1. nickel aluminum phosphide Ni₁₂AlP₃ in P4/mmm, -1.6% biaxial strain parallel to (100): PET-MAD-S 1.6 (machine-learned potential) volume 10.2 Å³ per atom
2. CaLaPt₂Ni₆B₂ in P6/mmm: WC volume 13.3 Å³ per atom
3. C₄H₄N₈ in P2₁/c, under 1 GPa: r2SCAN+D3(BJ) volume 9.6 Å³ per atom [measured: C4H4N8 (P21/c) at ambient pressure: volume 10.52 Å³/atom (293 K, diffraction)]
4. Ir2Co in C2/m: PBEsol volume 12.9 Å³ per atom